First-principles data

With rigid-ion Morse (force field), we obtain for SnSiO4 (space group #65) a volume of 10.1 Å³ per atom.

With PET-MAD-S 1.6 (machine-learned potential), we obtain for In2AsSb (space group #115) a volume of 31.6 Å³ per atom.

Calculations on C (space group #206) with CHGNet 0.3.0 (machine-learned potential) yield a volume of 5.6 Å³ per atom. Measurements on C (Fd-3m) find a volume of 5.67 Å³/atom (diffraction).

Calculations on zinc-blende MgSe (space group #216) with MACE-MPA-0 (machine-learned potential) yield a volume of 27.1 Å³ per atom.

With WC, we obtain for MgCdSi2As4 (space group #82) a volume of 24.0 Å³ per atom.

Calculations on NbWSe3S (space group Cm) with PBE+D3(BJ) yield a volume of 19.6 Å³ per atom.

With CHGNet 0.3.0 (machine-learned potential), we obtain for VCrF6 (space group #148) a volume of 13.1 Å³ per atom.

Calculations on CdZn2O3 (space group #156) with SevenNet-0 (machine-learned potential) yield a volume of 13.8 Å³ per atom.

With PBEsol, we obtain for Cd5AgIn2 (space group I4/mmm) a volume of 21.2 Å³ per atom.

With PBEsol, we obtain for InGaAl4N6 (space group #8) a volume of 11.4 Å³ per atom.

Calculations on In2GaAlP3As (space group #8) with SevenNet-l3i5 (machine-learned potential) yield a volume of 24.2 Å³ per atom.

Calculations on CuP2 (space group #14) with MACE-MPA-0+D3(BJ) (machine-learned potential) yield a volume of 15.3 Å³ per atom. As measured, it has a volume of 16.14 Å³/atom (diffraction).

With PET-OMAD-S (machine-learned potential), we obtain for CuAl3 (space group Pm-3m) a volume of 14.7 Å³ per atom.

Calculations on In2TeSe (space group #8) with PBE+D3(BJ) yield a volume of 32.4 Å³ per atom.

Calculations on KCaCO3F (space group #187) with PET-OMAD-S+D3(BJ) (machine-learned potential) yield a volume of 13.7 Å³ per atom. Experiment gives it a volume of 14.34 Å³/atom (295 K, diffraction).

Calculations on LiMg2Sn (space group Cm) with PET-OMat-S (machine-learned potential) yield a volume of 22.2 Å³ per atom.

Calculations on TiZrO4 (space group #119) with r2SCAN yield a volume of 12.9 Å³ per atom.

With PET-OMAD-S (machine-learned potential), we obtain for PtCoO2 (space group R-3m) a volume of 10.1 Å³ per atom.

With PBEsol, we obtain for MnCoGe2 (space group P6/mmm) a volume of 13.9 Å³ per atom.

With PBE, we obtain for PdPt3Ge2Si2 (space group #6) a volume of 16.2 Å³ per atom.

Calculations on Sc2O2Se (space group #139) with SevenNet-0 (machine-learned potential) yield a volume of 15.0 Å³ per atom.

Calculations on MgHfAs2 (space group #122) with SevenNet-l3i5 (machine-learned potential) yield a volume of 28.1 Å³ per atom.

With LDA, we obtain for Mn6ZnGaN2 (space group Fm-3m) a volume of 10.0 Å³ per atom.

Calculations on PtCu (space group #99) with MEAM (force field) yield a volume of 13.5 Å³ per atom.